AlF3 (space group Pm-3m, #221), neutral Al vacancy, 32-atom simulation cell | vdW-DF-C09 | computed widest gap near the Fermi level: 7.054 eV | computed gap between filled and empty levels: 0.186 eV; vs experimental value: undoped AlF3 (R-3c): band gap = 11.0 eV (approximate value)
ordered InP0.75As0.25 (space group Cm, #8) | PET-MAD-S 1.6 (machine-learned potential) | bulk modulus: 63 GPa
Ga3AlN4 (space group Pm), Pb substituting for Al, 1 in 4 | DFT-PBE (remark: doubtful: it includes the strain energy of another functional's geometry) | substitution energy: 5.60 eV
W2CO(11-20) surface (space group P3m1, #156), 5.9 Å thick | DFT (r2SCAN) | density of states within about 0.2 eV of the Fermi level: 0.370 states/eV per atom
GeHf2O6 (space group C222, #21) | DFT-PBEsol (remark: doubtful) | hole mass (harmonic mean over directions): 2.829 m_e
CdP4(010) surface (space group P2_1/c, #14), 10.2 Å thick | DFT-PBEsol (remark: doubtful: the cells may differ in a second way, such as a distortion that only some of them made, so their differences needn't come from the stated change) | computed smallest direct gap: 0.351 eV; vs experimental value: bulk CdP4 (monoclinic, P21/c): band gap = 1.15 eV (polycrystal, thermal gap from electrical measurements, resistivity and Hall constant)
PdAuSn8 (space group C222, #21) | DFT-PBEsol | lattice constant a: 6.463 Å | lattice constant b: 11.51 Å | lattice constant c: 6.499 Å | density: 8.607 g/cm³ | mean distance to the nearest neighbour: 2.794 Å | shortest distance between two atoms: 2.782 Å
rock-salt VC(001) surface (space group Fm-3m, #225), 18.8 Å thick | DFT-PBE | density of states within about 0.2 eV of the Fermi level: 0.569 states/eV per atom
Cs2Rb2Au7Sn2 (space group R3m, #160) | PET-OMat-S (machine-learned potential) | energy of formation: -0.39 eV/atom
ceria (CeO2) (space group Fm-3m), (111) surface, 6.2 Å film | hybrid DFT (HSE06) | computed smallest direct gap: 3.617 eV; vs experimental value: bulk CeO2 (cubic fluorite, Fm-3m): smallest direct gap = 3.27 eV (powder, UV-vis absorption)
Sc2GeSiO7 (space group Cm, #8) | DFT-PBE | density: 3.707 g/cm³ | mean distance to the nearest neighbour: 1.764 Å | lattice constant a: 6.569 Å | lattice constant b: 8.702 Å | lattice constant c: 4.863 Å | β of the conventional cell: 102.8 °
PbGeO4 (space group Cmmm, #65), Sb incorporated on the Pb sublattice, 1 out of 4 | DFT-PBE (remark: doubtful) | substitution energy: -2.15 eV
Ta3S5Te (space group Cm, #8), atomically thin sheet, N = 2 layers | optB88-vdW (remark: doubtful) | density of states within about 0.2 eV of the Fermi level: 0.337 states/eV per atom
Ge2SbAlTe5 (space group P3m1, #156), Bi incorporated on the Te sublattice (next to 6 Ge), 1 out of 20 | rev-vdW-DF2 | computed gap between filled and empty levels: 0.000 eV
Ni3AgAl6 (space group P-3m1, #164) | EAM (force field) | elastic constant C11: 72.15 GPa | elastic constant C12: 82.68 GPa | elastic constant C13: 45.02 GPa | elastic constant C33: 100.5 GPa | elastic constant C44: -15.53 GPa | highest zone-centre vibration of the computed cell: 326.0 cm⁻¹
CuIn4 (space group Ccce), (110) surface, 5.4 Å film | DFT (r2SCAN) | work function: 4.19 eV
Sr2HfZrN4 (space group C2/m), (010) surface, 8.3 Å film | DFT-PBEsol | mean distance to the nearest neighbour: 2.237 Å | distance between the film's outermost nuclei: 7.235 Å | shortest distance between two atoms: 2.048 Å
Cs2MoTlF6(110) surface (space group Fm-3m, #225), 6.8 Å thick | DFT (LDA) | largest spin moment on one atom: 2.460 μB
ordered AgMg0.5Zn1.5 (space group Cmcm, #63) | PET-OMAD-S (machine-learned potential) (remark: doubtful: the cell and its end members may not have kept one structure) | energy of mixing from AgZn2 and AgMg2 in the P63/mmc structure: -31.53 meV/atom
Hf2ZrSe6 (space group C2/m) | PBE+D3(BJ) | energy of formation: -1.34 eV/atom
Ag3In2Sn (space group P4/mmm), Pb substituting for In, 1 in 8 | PBEsol+D3(BJ) | density of states within about 0.4 eV of the Fermi level: 0.359 states/eV per atom
D022 ZrAl3(100) surface, 5.9 Å thick | DFT-PBEsol | density of states within about 0.2 eV of the Fermi level: 0.694 states/eV per atom
Li2TaPO6 (space group R3, #146), W incorporated on the P sublattice, 1 out of 4 | DFT-PBEsol | lattice constant a: 4.967 Å | lattice constant c: 12.99 Å | mean distance from the doped site to its 6 nearest neighbours: 1.912 Å | change in volume per atom: 4.224 %
ordered Sn0.5Ge0.5(110) surface (space group F-43m, #216), H-passivated thin film, t = 8.8 Å | PW91 | electron affinity: 4.06 eV
GaAlO3 (space group R32, #155), Pb incorporated on the Ga sublattice, 1 out of 8 | DFT-PBEsol | lattice constant a: 4.966 Å | lattice constant c: 13.31 Å | mean distance from the doped site to its 6 nearest neighbours: 2.266 Å | change in volume per atom: 3.572 %
Ga3AsSb2 (space group Cm, #8), neutral H interstitial, 30-atom simulation cell | DFT-PBE | largest shift of a host atom: 0.523 Å
wurtzite AlAs (space group P63mc), (10-10) surface, 13.9 Å film | HSE06@PBE | electron affinity: 3.59 eV; vs experimental value: AlAs (F-43m): electron affinity = 3.5 eV (300 K)
zinc-blende GaSb (space group F-43m), (110) surface, 4.3 Å film | DFT-PBEsol | ionization energy: 4.83 eV; vs experimental value: ionisation energy = 4.76 eV (single crystal, (110) face, photoelectric threshold)
Mg6TeSeO12 (space group R-3, #148) | DFT-PBEsol | volume: 10.7 Å³/atom
tetragonal Sr2NiWO6, N incorporated on the O sublattice (6-fold site), 1 out of 18 | DFT-PBE (remark: doubtful: it includes the strain energy of another functional's geometry) | substitution energy: 3.96 eV
MnP-type RhGe(001) surface, 12.9 Å thick | DFT-PBE | density of states within about 0.2 eV of the Fermi level: 0.460 states/eV per atom
ordered MoSi0.5Ge1.5 (space group Pmc2_1, #26), neutral Si vacancy, 24-atom simulation cell, with respect to the elemental phases | PET-MAD-S 1.6 (machine-learned potential) | defect formation energy: 2.24 eV